DFT results

GGA-PBE run on SnMgSTe (P4/mmm, no. 123), at 2 GPa finished: volume = 25.1 Å³/atom
PBE+U run on MnCdKF6 (Imma, no. 74) finished: volume = 15.7 Å³/atom
GGA-PBE run on In3Sc2Y3N8 (Pm, no. 6) finished: volume = 16.4 Å³/atom
r²SCAN run on Se (C2/m) finished: volume = 22.9 Å³/atom; vs measured: Se (P21/c): volume = 29.81 Å³/atom (299 K, diffraction)